Ba₂AuP (space group #225) by PBEsol (remark: doubtful) => direction-averaged optical dielectric constant 19.98, isotropically averaged refractive index n(λ → ∞) 4.469
LaYO2H2 (space group P-4m2), 1 + 1 superlattice by SG4 => direction-averaged optical dielectric constant 5.018, isotropically averaged refractive index n(λ → ∞) 2.240, refractive index difference ne − no 0.000
Ga₄P₃As (space group #156), +1% equibiaxial strain in (112̄0), other strain components zero by r²SCAN+D4 => direction-averaged optical dielectric constant 9.716, isotropically averaged refractive index n(λ → ∞) 3.117
strontium aluminate (SrAl₂O₄) (space group #5), ε_biax = -0.75% in the (010) plane by r²SCAN+D4 => direction-averaged optical dielectric constant 2.759, isotropically averaged refractive index n(λ → ∞) 1.661 [experiment: unstrained SrAl2O4 (P21): refractive index 1.649 (at 589 nm, least principal value)]
Cu2MgSnS4 (space group I-42m) by r2SCAN (remark: doubtful) => direction-averaged optical dielectric constant 7.729, mean κ_lat (T = 300 K) 6.099 W/(m·K), in-plane (⊥ c) lattice thermal conductivity at 300 K 6.040 W/(m·K), phonon thermal conductivity along the c-axis at 300 K 6.217 W/(m·K), direction-averaged lattice contribution to the thermal conductivity at 300 K with every element isotopically pure 6.151 W/(m·K), isotropically averaged refractive index n(λ → ∞) 2.780
CaS2 (space group C2/c) by r2SCAN => direction-averaged optical dielectric constant 5.787, isotropically averaged refractive index n(λ → ∞) 2.406
Cs5AuS2Se (space group P4/mmm) by PBEsol => direction-averaged optical dielectric constant 3.467, isotropically averaged refractive index n(λ → ∞) 1.862
Na₂LiO₃ (space group #8) by PBEsol => direction-averaged optical dielectric constant 2.630, isotropically averaged refractive index n(λ → ∞) 1.622
SnHfO₃ (space group #167) by PBEsol => direction-averaged optical dielectric constant 7.282, isotropically averaged refractive index n(λ → ∞) 2.699, refractive index difference ne − no 0.000
HgSc2Se2Te2 (space group C2) by r²SCAN+D3(BJ) => direction-averaged optical dielectric constant 7.074, isotropically averaged refractive index n(λ → ∞) 2.660
low-cristobalite aluminium phosphate by r2SCAN => direction-averaged optical dielectric constant 2.148, isotropically averaged refractive index n(λ → ∞) 1.466 [experiment: AlPO4 (P3221): electronic permittivity 2.32 (in the basal plane, optical value quoted from Weber's handbook); AlPO4 (berlinite, P3121): refractive index 1.524 (at 589 nm)]
KNaSnPbBr₆ (space group #146) by PBEsol => direction-averaged optical dielectric constant 4.566, isotropically averaged refractive index n(λ → ∞) 2.137
Ga5C3N (space group P63mc), on the lattice of Al5C3N by PBEsol (remark: doubtful) => direction-averaged optical dielectric constant 9.110, isotropically averaged refractive index n(λ → ∞) 3.018
LuO₂ (space group #12) by r²SCAN+D3(BJ)-ATM => direction-averaged optical dielectric constant 3.973, isotropically averaged refractive index n(λ → ∞) 1.993
Sr₅MgSe₄S₂ (space group #12) by r2SCAN => direction-averaged optical dielectric constant 4.743, isotropically averaged refractive index n(λ → ∞) 2.178
Cd2SnSiP4 (space group I-4) by PBEsol (remark: doubtful) => direction-averaged optical dielectric constant 11.81, mean κ_lat (T = 300 K) 11.68 W/(m·K), in-plane (⊥ c) lattice thermal conductivity at 300 K 12.13 W/(m·K), phonon thermal conductivity along the c-axis at 300 K 10.78 W/(m·K), direction-averaged lattice contribution to the thermal conductivity at 300 K with every element isotopically pure 12.11 W/(m·K), isotropically averaged refractive index n(λ → ∞) 3.437
Mg2CdZnSeS3 (space group Cm) by PBEsol => direction-averaged optical dielectric constant 5.304, isotropically averaged refractive index n(λ → ∞) 2.303
Rb₃K₃Te₂SSe₃ (space group #146) by r²SCAN+D3(BJ)-ATM (remark: doubtful) => direction-averaged optical dielectric constant 3.488, isotropically averaged refractive index n(λ → ∞) 1.868
LaGa₂Cu₃O₆ (space group #12) by PBEsol (remark: doubtful: it relaxed to a cell whose proportions differ from the given one's by over 8%) => direction-averaged optical dielectric constant 5.888, isotropically averaged refractive index n(λ → ∞) 2.426
Sr₂HgF₆ (space group #71) by r²SCAN+D3(BJ)-ATM => direction-averaged optical dielectric constant 2.492, isotropically averaged refractive index n(λ → ∞) 1.579
Sr₂CaMg₆Sb₆ (space group #162) by PBEsol => direction-averaged optical dielectric constant 10.42, mean κ_lat (T = 300 K) 4.525 W/(m·K), in-plane (⊥ c) lattice thermal conductivity at 300 K 4.568 W/(m·K), phonon thermal conductivity along the c-axis at 300 K 4.441 W/(m·K), direction-averaged lattice contribution to the thermal conductivity at 300 K with every element isotopically pure 4.574 W/(m·K), isotropically averaged refractive index n(λ → ∞) 3.228
Cd₃PFI₂ (space group #6) by r2SCAN (remark: doubtful: this method may have relaxed the cell to another structure than the given one) => direction-averaged optical dielectric constant 5.043
SrAl₂S₂Se₂ (space group #66) by PBEsol => direction-averaged optical dielectric constant 5.262, isotropically averaged refractive index n(λ → ∞) 2.294
HfTiSn2C4 (space group P3m1), -1% biaxial strain in the (11-20) plane by PBEsol (remark: doubtful) => direction-averaged optical dielectric constant 12.22, isotropically averaged refractive index n(λ → ∞) 3.495